Sn3STe2 (space group Cm) was studied in PET-OMat-S (machine-learned potential), where its Hill-averaged shear modulus GH equals 15.42 GPa, its Young's modulus E in the Hill approximation equals 39.35 GPa, its Poisson's ratio (Hill) equals 0.276, its vL (polycrystal) equals 2.921 km s⁻¹, its vt (polycrystal) equals 1.625 km s⁻¹ and its Debye temperature derived from elastic moduli equals 172.4 K.
ZrTa3C4 (space group #47) was studied in r2SCAN meta-GGA, where its cell volume per atom equals 11.5 A^3/atom.
In2SrBa2O6 (space group #12) was studied in GGA-PBEsol, where its effective mass of electrons equals 0.44 m_0.
SnPtLa (space group #187) (-1.2% biaxial strain in the (11-20) plane) was studied in rMS-RPBEl, where its cell volume per atom equals 24.5 A^3/atom. In experiments on unstrained SnPtLa (Pnma), the volume is 23.63 Å³/atom (diffraction).
RhLiAg2H6 (space group #225) was studied in r2SCAN meta-GGA, where its density ρ equals 6.313 g cm⁻³, its average distance from each atom to its closest neighbor equals 1.836 Å, its a-axis lattice constant equals 7.040 Å and its average distance d_avg from Ag to the 12 nearest atoms equals 2.492 Å.
Within HSE06 hybrid DFT, Au7Pd2 (space group #162) is found to have a DOS near EF (about ±0.4 eV) of 0.276 states/eV per atom.
Within r2SCAN meta-GGA, Ta3Tl (space group P4/mmm) (at 1.5 GPa) (remark: without LO-TO splitting) is found to have an ω_max(Γ) of 185 1/cm.
Al2CaTe4 (space group #125) (-1% biaxial strain in the (001) plane) was studied in GGA-PBEsol (remark: doubtful), where its low-frequency dielectric constant equals 13.8.